First-principles data

compound & space group & system & method & remark & result & expt. \\
\hline
rutile-type nickel fluoride & - & +1.6% biaxial strain in the (001) plane & HSE06 & - & calculated minimum direct energy gap 5.933 eV; maximum atom-resolved spin moment 1.782 μB & unstrained NiF2 (P42/mnm): band gap 9.0 eV; unstrained NiF2 (tetragonal, P42/mnm): ordered moment 2 μB (for Ni, 23 K) \\
W2Mo2S7Se & P3m1 & +2% biaxial strain in the (0001) plane & SevenNet-l3i5+D3(BJ) (machine-learned potential) & - & atomic volume 18.2 Å³/atom & - \\
silver & - & at 6 GPa & PET-OMat-S (machine-learned potential) & - & atomic volume 16.8 Å³/atom & Ag (Fm-3m) at ambient pressure: volume 17.06 Å³/atom (diffraction) \\
B2 NiGa & Pm-3m & - & PBEsol & - & atomic volume 11.9 Å³/atom & volume 12.09 Å³/atom (diffraction) \\
La2TiMnO6 & P4/mmm & - & PBE & - & enthalpy of formation -2.91 eV per atom & - \\
AlGaP$_{2}$ & P3m1 & at 1 GPa & GFN1-xTB (tight binding) & without LO-TO splitting & highest Γ-point phonon frequency 381 cm⁻¹ & - \\
Al3GaN4 & P3m1 & +4.5% shear strain between [1-100] and [0001] & HSE06@PBE & - & calculated bandgap 4.41 eV & Al0.75Ga0.25N (alloy, wurtzite, P63mc): band gap 5.25 eV (film, 300 K, deep-UV photoluminescence) \\
AlGa$_{2}$As$_{3}$ & I$\bar{4}$m2 & - & r2SCAN & - & atomic volume 22.9 Å³/atom & - \\
HfZr2SiO8 & Pmm2 & - & PBE & - & electron effective mass 0.41 m₀ & - \\
HfWSe5 & I4mm & at 3 GPa & PBE & - & length of lattice vector a 6.863 Å; c 11.10 Å; density ρ 4.810 g/cc; average distance from each atom to its closest neighbor 2.380 Å; minimum first-shell distance around W 2.293 Å; maximum distance from W to its first-shell neighbors 2.412 Å & - \\
WMoS2Se2 & Pm & +2% biaxial strain in the (001) plane, other dimensions held & PBE+D3(BJ) & - & reciprocal of the direction-averaged inverse hole effective mass 0.737 m₀; total energy per atom referenced to zero strain 11.73 meV/atom; average in-plane stress (tensile positive) 4.824 GPa & - \\
Al$_{2}$Cu$_{4}$Pt & R3m & +1.6% uniaxial strain along [0001], other dimensions held & PET-OMAD-S (machine-learned potential) & - & total energy per atom referenced to zero strain 2.329 meV/atom; σ$_{uniaxial}$ (tensile > 0) 3.455 GPa & - \\
In3AlO6 & Cm & - & PW91 & - & calculated bandgap 1.70 eV & - \\
In$_{4}$Se$_{3}$S & P3m1 & +6.75% shear strain between [11-20] and [0001] & r2SCAN+D3(BJ) & - & calculated bandgap 0.90 eV & - \\
SnGeS2Se2 & - & sheet & HSE06@PBE & - & IP 6.35 eV & - \\
TiHfPb$_{2}$O$_{6}$ & Pmm2 & - & SevenNet-0 (machine-learned potential) & - & atomic volume 14.0 Å³/atom & - \\
HfZrPb$_{2}$O$_{6}$ & P4/mmm & - & LDA & doubtful & electron effective mass 0.26 m₀ & - \\
Y$_{4}$LaMg$_{5}$ & P4/mmm & -1% uniaxial strain along [100] & PBEsol & - & electronic density of states near the Fermi level (within about 0.2 eV) 1.220 states/eV per atom & - \\
cubic strontium titanate & - & +2% uniaxial strain along [001], other dimensions held & GW (G0W0 from PBEsol) & - & calculated minimum direct energy gap 3.577 eV & unstrained SrTiO3 (perovskite, Pm-3m): smallest direct gap 3.75 eV (ellipsometry) \\
MoZrSe$_{2}$Te$_{2}$ & Cm & - & PBE+D3(BJ) & - & length of lattice vector a 14.40 Å; b-axis lattice constant 3.213 Å; c 6.337 Å; density ρ 6.965 g/cc; average distance from each atom to its closest neighbor 2.653 Å; conventional-cell β 102.5 degrees & - \\
Cr$_{2}$Co$_{2}$BaO$_{8}$ & R$\bar{3}$ & - & PBE+U & - & length of lattice vector a 4.891 Å; c 24.08 Å & - \\
SnSb$_{2}$O$_{6}$ & R3 & - & r2SCAN+rVV10 & - & atomic volume 14.5 Å³/atom & - \\
MoWS$_{2}$Te$_{2}$ & - & two-dimensional crystal, +1% biaxial strain in its plane & vdW-DF-cx & - & electron effective mass 0.44 m₀ & - \\
alumina & R$\bar{3}$ & -4.5% biaxial strain in the (0001) plane, other dimensions held & SevenNet-0 (machine-learned potential) & - & total energy per atom referenced to zero strain 71.19 meV/atom; average in-plane stress (tensile positive) -30.18 GPa & - \\
Ru$_{3}$WO$_{8}$ & P2/m & - & PET-MAD-S 1.6 (machine-learned potential) & - & polycrystalline shear modulus in the Voigt-Reuss-Hill approximation 86.77 GPa; Hill Young's modulus E$_{H}$ 230.4 GPa; Hill-averaged Poisson ratio 0.328; longitudinal sound speed in the polycrystalline material 6.532 km s⁻¹; transverse sound velocity v$_{t}$ of the polycrystalline aggregate 3.306 km s⁻¹; θ$_{D}$^el 500.4 K & - \\
lutetium fluoride & P$\bar{3}$m1 & at 12 GPa & PBEsol & - & atomic volume 11.9 Å³/atom & - \\
HfLi$_{8}$O$_{6}$ & R$\bar{3}$ & -1.5% biaxial strain in the (0001) plane & LDA & - & calculated minimum direct energy gap 5.677 eV & - \\
AlBNP & Cm & -0.5% uniaxial strain along [001] & r2SCAN & - & length of lattice vector a 12.23 Å; b-axis lattice constant 3.156 Å; c 5.049 Å; density ρ 2.866 g/cc; average distance from each atom to its closest neighbor 1.793 Å; minimum first-shell distance around B 1.571 Å & - \\
CeRu2Si2 & I4/mmm & -1.5% biaxial strain in the (001) plane & PBE & - & lowest zone-centre optic mode frequency (negative when imaginary) 127.7 cm⁻¹ & - \\
Cu2CdGeO4 & I4mm & on the lattice of Cu2CdSnO4 & MS2 & - & electronic density of states near the Fermi level (within about 0.2 eV) 0.384 states/eV per atom & - \\
SnSiGe$_{2}$ & P$\bar{4}$m2 & - & LDA & doubtful: the gap is so narrow that the bands may be crossed or inverted & calculated bandgap 0.03 eV & - \\
Nb$_{3}$HfSi$_{4}$ & Pmmm & - & PET-OMAD-S (machine-learned potential) & - & enthalpy of formation -0.44 eV per atom & - \\